We ran r2SCAN+rVV10 on (HBr)(HI)2 in Cmc21 and found that its cell volume per atom is 26 Å³/atom.

When FeN4 in P-1 is calculated with DFT (r2SCAN), the formation enthalpy is 0.5 eV/atom.

We ran r2SCAN, averaged at 300 K on PbBr2 in Fm-3m and found that its ⟨m_h*⟩ is 1.14 m_e.

When CaZrF6 in R-3 is calculated with hybrid DFT (HSE06), the calculated minimum vertical gap between the valence and conduction bands is 9.49 eV.

We ran r2SCAN+rVV10, from the Fermi surface on monoclinic NaMg₂GeN₂ in P2₁/m and found that its mean plasma frequency is 2.96 eV.

When orthorhombic CaPbO₃ in Pna2₁ (spin polarisation off) is calculated with DFT (r2SCAN), the cell volume per atom is 14 Å³/atom.

We ran a calculation of effective masses (r2SCAN on HSE06's structure, without spin-orbit coupling) on tetragonal GaAsO₄ in I4̄ and found that its ⟨m_h*⟩ is 9.21 m_e, its electron effective mass for density of states calculations is 0.51 m_e, its smallest principal value of the conduction-band effective mass tensor is 0.48 m_e, its largest principal value of the conduction-band effective mass tensor is 0.54 m_e, its energy separation to the next conduction band at the CBM is 4.55 eV and its hole density-of-states effective mass is 16.12 m_e.

When tetragonal Li₂PbGeS₄ in P4₁22 is calculated with DFT (r2SCAN) (remark: without LO-TO splitting), the highest optical phonon frequency at Γ is 321 cm-1.

When tetragonal Sr₃PbSe₂S₂ in I4/mmm is calculated with a calculation of effective masses (r2SCAN on HSE06's structure, without spin-orbit coupling) (remark: or more), the m_h* along the heaviest direction is 50 m_e.

We ran linear response in PBEsol on L21 YAg₂In and found that its electron-phonon coupling strength is 0.40.

We ran hybrid DFT (HSE06) on Na2HgO2 in I4/mmm (remark: without LO-TO splitting) and found that its highest optical phonon frequency at Γ is 649 cm-1.

We ran hybrid DFT (HSE06) on BaCd2P2 in P-3m1 and found that its calculated minimum vertical gap between the valence and conduction bands is 1.48 eV. As measured, it has a band gap of 1.46 eV (powder, photoluminescence).

When Bi2AuGeSe5 in P2/m is calculated with hybrid DFT (HSE06), the calculated E_g is 0.8 eV.

We ran r2SCAN, for the best-conducting or the mean polarisation on tetragonal NaW₂O₆ in P4/m and found that its first plasmon energy E_p (best-conducting or mean polarisation) is 2.18 eV.

When half-Heusler LiMgSb in F4̄3m (temperature: 300, grain: 50) is calculated with Boltzmann equation in r2SCAN, the BTE-calculated mean phonon thermal conductivity κ_ph at 300 K using the r²SCAN functional is 10.81 W/m·K and the phonon thermal conductivity for 50 nm grains at 300 K calculated with r2SCAN is 3.8 W/m·K.

We ran DFT (r2SCAN) on monoclinic CaLuO(BO₃) in P2₁/m and found that its total (electronic + ionic) dielectric constant is 14.

We ran hybrid DFT (HSE06) on rhombohedral YCF₂ in R3̄m and found that its calculated minimum vertical gap between the valence and conduction bands is 5.92 eV.

We ran r2SCAN+rVV10 on TlSrPS4 in P21/m and found that its formation enthalpy is -1.1 eV/atom.

We ran DFT (r2SCAN) on defect chalcopyrite HgGa₂Se₄ and found that its electron effective mass for density of states calculations is 0.15 m_e, its smallest principal value of the conduction-band effective mass tensor is 0.13 m_e, its largest principal value of the conduction-band effective mass tensor is 0.21 m_e, its energy separation to the next conduction band at the CBM is 1.78 eV, its hole density-of-states effective mass is 1.59 m_e and its hole effective mass in the lightest direction is 0.82 m_e.

We ran DFT (r2SCAN) on trigonal SrGeTeO₆ in P312 and found that its cell volume per atom is 14 Å³/atom. As measured, SrGeTeO6 (P312) has a volume of 13.34 Å³/atom (diffraction).

When trigonal Zr₃NbGa₂ in P3̄m1 is calculated with DFT (r2SCAN), the ω_log (r2SCAN) is 15.6 meV, the clean-limit London penetration depth (r2SCAN) is 78 nm, the superconducting coherence length in the clean limit is 63 nm, the superconducting gap variation over the Fermi surface (r2SCAN) is 63 % and the λ⟨ω²⟩ (r2SCAN) is 195 meV².

When ScTiRe2 in Fm-3m is calculated with DFT (PBE), the cell volume per atom is 16 Å³/atom.

When rhombohedral BaPbSn₂O₆ in R3 is calculated with hybrid DFT (HSE06), the calculated minimum vertical gap between the valence and conduction bands is 3.12 eV and the crystallographic density D_x is 8.14 g cm⁻³.

We ran DFT (r2SCAN) on hexagonal FrV₃O₆(TeO₃)₂ in P6₃ (remark: without LO-TO splitting) and found that its highest optical phonon frequency at Γ is 962 cm-1.

When cubic LuRu₂In in Fm3̄m is calculated with DFT (r2SCAN), the cell volume per atom is 17 Å³/atom.

When monoclinic Sb(SO₄)F in Cc (element: Sb) is calculated with r2SCAN, calibrated, the ¹²¹Sb Mössbauer isomer shift is -7.60 mm/s.

We ran r2SCAN, from the optical spectrum on cubic MoReO₆ in Fm3̄m and found that its intraband plasma frequency is 4.82 eV.

When ZrTc in Pm-3m is calculated with DFT (r2SCAN), the crystallographic density D_x is 8.92 g cm⁻³, the formation energy with respect to competing phases is -50 meV/atom, the energy of cohesion is 6.37 eV/atom and the electronic DOS g(E_F) is 0.90 per eV per atom.

When half-Heusler TiIrAs in F-43m is calculated with r2SCAN with spin-orbit coupling, the electronic band gap E_g at the r²SCAN+SOC level is 1.03 eV.

We ran DFT (r2SCAN) on trigonal Ba₂GeBr₆ in P31m and found that its optical permittivity ε_opt is 4.00.

When BaH2 in Pnma is calculated with r2SCAN+rVV10, the electron effective mass for density of states calculations is 1.63 m_e, the smallest principal value of the conduction-band effective mass tensor is 0.54 m_e, the largest principal value of the conduction-band effective mass tensor is 0.92 m_e, the energy separation to the next conduction band at the CBM is 0.19 eV, the hole density-of-states effective mass is 2.54 m_e and the hole effective mass in the lightest direction is 0.93 m_e.

We ran optB86b-vdW on monoclinic SnBrF in P2₁/m and found that its cell volume per atom is 26 Å³/atom.